Formula & Symmetry & System & Functional & Remark & Result & observed \\
\hline
BaCuRuAs2 & I-4m2 & +2% uniaxial strain along [001] & DFT-PBE & - & electronic DOS in a window of about ±0.2 eV centered on the Fermi energy 0.760 states/eV per atom; strain-induced change in total energy 1.204 meV/atom; uniaxial tensile stress (negative in compression) 0.895 GPa & - \\
trigonal Se & - & +2% uniaxial strain along [0001], other dimensions held & r2SCAN+rVV10 & doubtful: it relaxed to a cell whose proportions differ from the given one's by over 8% & strain-induced change in total energy 2.758 meV/atom; uniaxial tensile stress (negative in compression) 1.774 GPa & - \\
NbMoCN & R3m, no. 160 & -2% biaxial strain in the (0001) plane & WC & - & volume 10.5 Å³ per atom & - \\
Si2CGe & I-42d, no. 122 & +1% biaxial strain in the (001) plane & PET-MAD-S 1.6+D3(BJ) (machine-learned potential) & - & volume 14.9 Å³ per atom & - \\
VReS2Se2 & P3m1, no. 156 & - & PBE+D3(BJ) & - & crystallographic density D_x 7.291 g/cm³; avg. NN distance r_NN 2.420 Å; lattice parameter along the a axis 3.177 Å; c 23.93 Å; V-site bond length averaged over the 6 nearest neighbours 2.373 Å & - \\
RbSrFe4As4 & C2/m & - & DFT-PBEsol & - & crystallographic density D_x 6.176 g/cm³; avg. NN distance r_NN 2.494 Å; length of lattice vector b 3.805 Å; c 7.602 Å; interaxial angle β in the conventional cell 106.1 °; Rb-site bond length averaged over the 20 nearest neighbours 3.591 Å & - \\
Ga3SbBi2 & P3m1, no. 156 & - & PET-OMAD-S (machine-learned potential) & - & volume 30.6 Å³ per atom & - \\
HfPtS2Te2 & - & 2D slab & DFT-PBEsol & - & electronic DOS in a window of about ±0.2 eV centered on the Fermi energy 0.306 states/eV per atom & - \\
WS3 & Pm-3m, no. 221 & - & PBE+D3(BJ) & - & electronic DOS in a window of about ±0.2 eV centered on the Fermi energy 0.631 states/eV per atom; average v_F 5.262 10⁵ m/s; energy per atom referenced to the P4/ncc structure 333.2 meV/atom & - \\
CuSnF6 & R-3, no. 148 & +2% uniaxial strain along [0001], other dimensions held & DFT-PBE & - & electronic DOS in a window of about ±0.2 eV centered on the Fermi energy 0.495 states/eV per atom; degree of spin polarisation around E_F -100 %; largest on-site spin moment 0.757 μ_B & - \\
SnSSe & Cm, no. 8 & +2% biaxial strain in the (001) plane & r2SCAN+D3(BJ) & - & maximum distance from S to its first-shell neighbors 2.626 Å; strain perpendicular to the (001) plane -1.523 % & - \\
YInN2 & P3m1, no. 156 & - & DFT-PBE & doubtful & hole effective mass (harmonic mean over directions) 2.136 m₀ & - \\
wurtzite GaN & P63mc & +2% uniaxial strain along [0001] & PET-OMAD-S (machine-learned potential) & - & volume 11.5 Å³ per atom & unstrained GaN (P63mc): volume = 11.52 Å³/atom (diffraction) \\
Sb2S3 & R-3m, no. 166 & - & SevenNet-0+D3(BJ) (machine-learned potential) & without LO-TO splitting & top zone-centre optical mode 299 cm⁻¹ & - \\
diamond-cubic Ge & Fd-3m, no. 227 & - & SevenNet-l3i5 (machine-learned potential) & without LO-TO splitting & top zone-centre optical mode 224 cm⁻¹ & highest zone-centre phonon = 300.5 cm⁻¹ (diamond cubic, 300 K, micro-Raman spectroscopy) \\
BaMgTe2O7 & Ama2 & - & PET-OMat-S (machine-learned potential) & - & volume 14.8 Å³ per atom & volume = 14.04 Å³/atom (296 K, diffraction) \\
Ga3P2As & P3m1, no. 156 & - & PET-OMAD-S (machine-learned potential) & - & elastic tensor component C44 37.51 GPa; ν (Hill average) 0.258; H_V (empirical estimate) 6.393 GPa; v_L (polycrystal) 5.327 km/s; isotropic aggregate V_S 3.043 km/s; θ_D^el 365.2 K & - \\
Na2Sr6BiSbO12 & R-3, no. 148 & - & WC & - & calculated band gap 1.99 eV & - \\
LaBiAl2O6 & P4_2/mcm, no. 132 & - & PBEsol+D3 & doubtful: it includes the strain energy of another functional's geometry & formation energy from the elements -2.93 eV atom⁻¹ & - \\
Hg4SeTe3 & P3m1, no. 156 & - & Stillinger-Weber (force field) & - & bulk elastic modulus 44 GPa & - \\
Pb2ZrTiO6 & Pmm2, no. 25 & - & DFT-PBE & doubtful & effective mass of electrons 1.04 m₀ & - \\
Cd5Hg2S7 & R3m, no. 160 & - & DFT-PBEsol & - & volume 25.0 Å³ per atom & - \\
Pb2ZrGeN4 & Cm, no. 8 & at 10 GPa & MACE-MPA-0 (machine-learned potential) & - & volume 15.0 Å³ per atom & - \\
Sc3InN4 & Pm-3m, no. 221 & - & DFT-r2SCAN & - & lowest zone-center optical phonon frequency (negative if imaginary) 165.9 cm⁻¹ & - \\
NaBaBi & P-62m & +2.25% biaxial strain in the (0001) plane & DFT-PBEsol & - & strain perpendicular to the (0001) plane -1.386 % & - \\
CuIn & P4/mmm, no. 123 & started as Cmmm & DFT-r2SCAN & - & volume 17.0 Å³ per atom & - \\
Sn2S3Se & P3m1, no. 156 & at 1.5 GPa & PBE+D3(BJ) & doubtful & mean high-frequency relative permittivity 10.01 & - \\
Ga4TeSeS2 & P3m1, no. 156 & +1.5% biaxial strain in the (0001) plane, other dimensions held & DFT-r2SCAN & - & calculated band gap 0.69 eV & - \\
EuNi2GaSi & I4mm, no. 107 & - & PET-OMat-S (machine-learned potential) & - & Hill-averaged shear modulus G_H 32.29 GPa; Hill-averaged Young's modulus 86.66 GPa; elastic tensor component C11 140.4 GPa; elastic tensor component C12 45.76 GPa; elastic tensor component C13 84.13 GPa; elastic tensor component C33 116.3 GPa & - \\
InGa2N3 & P3m1, no. 156 & +4.5% shear strain between [11-20] and [0001] & DFT-PBEsol & doubtful: the gap is so narrow that the bands may be inverted & hole effective mass (harmonic mean over directions) 0.281 m₀ & - \\
TiMoSe4 & P-6m2, no. 187 & +1.5% uniaxial strain along [0001] & DFT-r2SCAN & - & electronic DOS in a window of about ±0.2 eV centered on the Fermi energy 0.146 states/eV per atom & - \\
Zn2SnGeO6 & R3, no. 146 & -0.8% biaxial strain in the (10-10) plane & DFT-PBEsol & - & strain-induced change in total energy 1.548 meV/atom; average in-plane stress (σ_xx + σ_yy)/2 (tensile > 0) -2.654 GPa & - \\